Simulation summary

Q: What does HSE06 give for As substituting for S in Rb2Cu2STe (Amm2) (1 in 6)?
A: The substitution energy is 2.20 eV.

Task: estimate the HSE06 result for the (100) surface of Zr3Nb2N5 (C2/m) (13.8 Å film).
Answer: work function 4.67 eV

Task: estimate the HSE06 result for 1T-chromium ditelluride.
Answer: magnetic moment 0.89 μB per atom
Experiment gives CrTe2 (P-3m1) a saturation moment per atom of 0.5667 μB.

Q: What does r2SCAN give for Ti-site W in ScTiO (No. 129) (on 1 of 8 sublattice sites)?
A: The lattice constant a is 3.201 Å, the lattice constant c is 7.736 Å, the mean distance from the doped site to its nearest neighbour is 2.258 Å and the change in volume per atom is -0.340 %.